Calculated properties

Calculations on Tl2O6BrCl (R3m) with DFT-r2SCAN (remark: doubtful) yield a hole mass (harmonic mean over directions) of 1.493 m_e. With MVS, we obtain for a substitutional Cd impurity at the Ir site in Al3Ir (P63/mmc) (12.5% Cd doping) a density of states within about 0.4 eV of the Fermi level of 0.225 states/eV per atom. Calculations on the (001) surface of WPt12 (Im-3) (3.7 Å film) with DFT-PBEsol yield a work function of 5.46 eV. In the lab, undoped Li0.5Ag0.5GaSe2 (alloy, I-42d) shows a band gap of 2.2 eV. With MS-PBEl, we obtain for a substitutional Te impurity at the Se site in Ga2AgLiSe4 (I-4) (1/20 substitution) a theoretical widest gap near the Fermi level of 1.562 eV and a theoretical gap between filled and empty levels of 1.562 eV. With BEEF-vdW, we obtain for K3LiIrO4 (C2/c) a largest spin moment on one atom of 1.647 μB. With DD-r2SCANH, we obtain for Ta2NaKO6 (Amm2) a theoretical widest gap near the Fermi level of 4.403 eV and a theoretical gap between filled and empty levels of 4.403 eV. With SOGGA, we obtain for the neutral H interstitial in W2TaTi (P4mm) (32-atom supercell) a density of states within about 0.4 eV of the Fermi level of 1.042 states/eV per atom. With DFT-PBEsol, we obtain for neutral Ga on the La site in ordered LaGa0.5Al3.5 (P-4m2) (30-atom supercell, referenced to the pure elements) a formation energy of 3.04 eV. With DFT (LDA), we obtain for FeNaGe2O6 pyroxene (remark: not the ground state) a net magnetic moment of 0.50 μB per atom. With DFT-PBEsol, we obtain for the (100) surface of NbLaPO (P4/nmm) (10.0 Å thick) a surface energy of 1.55 J/m². Calculations on a substitutional Zr impurity at the Ga site in chromium gallium carbide MAX phase (1/8 substitution) with WC yield a density of states within about 0.4 eV of the Fermi level of 0.835 states/eV per atom. With DFT-r2SCAN, we obtain for Pb2IrLiO6 (R3) a density of states within about 0.4 eV of the Fermi level of 0.364 states/eV per atom. Calculations on a substitutional N impurity at the C site (site 1 of 2) in Hf4C3O (Cmmm) (1/12 substitution) with DFT-HSE06 yield a substitution energy of -1.23 eV. With vdW-DF-cx, we obtain for a (10-10) film of YLi3As2 (around 11 Å in thickness, indices relative to the ordered structure's axes, outermost Li exchanged for Ag) an ionization potential of 4.72 eV. Calculations on the neutral P self-interstitial in InNaP (C2/m) (36-atom supercell, referenced to the pure elements) with DFT-HSE06 (remark: doubtful: it includes the strain energy of another functional's geometry) yield a formation energy of 1.23 eV. With DFT-HSE06, we obtain for the (001) surface of CuHf2Ge (P21/m) (14.0 Å thick) a density of states within about 0.2 eV of the Fermi level of 0.545 states/eV per atom. With DFT-r2SCAN, we obtain for Mg substituting for Li in Li2BaAs2 (I4/mmm) (1 in 18) a lattice constant a of 4.543 Å, a lattice constant c of 10.78 Å, a mean distance from the doped site to its 4 nearest neighbours of 2.671 Å and a change in volume per atom of 0.859 %. With DFT-HSE06, we obtain for the neutral Co self-interstitial in NiCoHfSi3 (R3m) (24-atom supercell) a density of states within about 0.4 eV of the Fermi level of 0.195 states/eV per atom. With MACE-MPA-0 (machine-learned potential), we obtain for Sn4Se4S (Cm) a formation energy of -0.39 eV per atom. Calculations on In2ScN3 (P3m1) with DFT-HSE06 yield a theoretical widest gap near the Fermi level of 1.664 eV and a theoretical gap between filled and empty levels of 1.664 eV. With DFT-HSE06, we obtain for the (001) surface of ZnPdMg3 (C2/m) (11.3 Å thick) (remark: doubtful: it includes the strain energy of another functional's geometry) a surface energy of 1.12 J/m². With DFT-r2SCAN, we obtain for a neutral W vacancy (10-fold site) in W2B3 (Imm2) (25-atom supercell) a mean outward shift of the defect site's first shell of neighbours of -0.055 Å and a largest shift of a host atom of 0.088 Å. Calculations on a neutral Li interstitial in RbAsO2 (Pbcm) (32-atom cell) with AM05 yield a net spin moment of the cell of 1 μB and a largest spin moment on one atom of 0.218 μB. With EAM (force field), we obtain for PdPt2Ti2 (P4/mbm) a shear modulus (Hill average) of 22.06 GPa, a Young's modulus (Hill average) of 62.80 GPa, an elastic constant C11 of 151.1 GPa, an elastic constant C12 of 138.1 GPa, an elastic constant C13 of 123.5 GPa and an elastic constant C33 of 154.7 GPa.